Calculated properties

GFN1-xTB (tight binding) predicts that SnGeSi6 [P-42m] (at 0.5 GPa) has a V/N of 23.2 Å³ per atom. DFT-r2SCAN gives monoclinic MnZnSb₂O₇ [No. 5] (+0.8% uniaxial deformation along [010]) a V/N of 14.3 Å³ per atom. PBE+D3 predicts that rock-salt LuS [Fm-3m] has a V/N of 19.0 Å³ per atom. In the lab, it shows a volume of 19.12 Å³/atom (diffraction). DFT-r2SCAN predicts that tetragonal NaBiS₂ [No. 123] (at 1 GPa) has a V/N of 22.4 Å³ per atom.